Calculated properties

BaMn4O9 in Pmmn | PBE+U | a: 3.830 angstrom | lattice constant b: 14.14 angstrom | c: 6.174 angstrom
anti-K2NiF4-type Ca4Bi2O, uniaxial strain ε = -3% along [001] | DFT-PBEsol | a: 4.730 angstrom | c: 15.87 angstrom | mass density: 5.557 g/cm^3 | ⟨d_NN⟩: 2.640 angstrom | shortest Bi–neighbor distance in the first coordination shell: 3.132 angstrom | longest Bi bond length in the first coordination shell: 3.360 angstrom [observed: unstrained Ca4Bi2O (I4/mmm): a = 4.719 Å]
BiSbSe3, free-standing 2D crystal | DFT-PBE | a: 4.119 angstrom | lattice constant b: 7.145 angstrom | ⟨d_NN⟩: 2.861 angstrom | thickness t measured between outermost atomic centres: 6.999 angstrom | shortest Se–neighbor distance in the first coordination shell: 2.778 angstrom | longest Se bond length in the first coordination shell: 3.070 angstrom
W2MoO9 in Cmmm, orthorhombic | DFT-PBEsol | a: 7.381 angstrom | lattice constant b: 12.77 angstrom | c: 3.792 angstrom | mass density: 5.647 g/cm^3 | ⟨d_NN⟩: 1.897 angstrom | shortest O–neighbor distance in the first coordination shell: 1.896 angstrom
TiReS2Se2 in Pm, monoclinic, (001)-plane biaxial strain: +1% | PBE+D3(BJ) | a: 5.888 angstrom | lattice constant b: 3.206 angstrom | c: 12.14 angstrom | mass density: 6.612 g/cm^3 | ⟨d_NN⟩: 2.438 angstrom | shortest Ti–neighbor distance in the first coordination shell: 2.388 angstrom
Si2CGe in P3m1, trigonal, uniaxial strain ε = +0.75% along [1-100] | DFT-PBEsol | a: 3.396 angstrom | c: 18.01 angstrom | mass density: 3.918 g/cm^3 | ⟨d_NN⟩: 2.052 angstrom | shortest Si–neighbor distance in the first coordination shell: 1.893 angstrom | longest Si bond length in the first coordination shell: 2.337 angstrom
YV4Si2 in P4_2/mnm, tetragonal | DFT-PBE | a: 8.159 angstrom | c: 3.352 angstrom
W2MoC2Si in Amm2, orthorhombic | DFT-PBE | a: 2.841 angstrom | lattice constant b: 2.944 angstrom | c: 17.62 angstrom | mass density: 11.63 g/cm^3 | ⟨d_NN⟩: 2.256 angstrom | shortest W–neighbor distance in the first coordination shell: 2.189 angstrom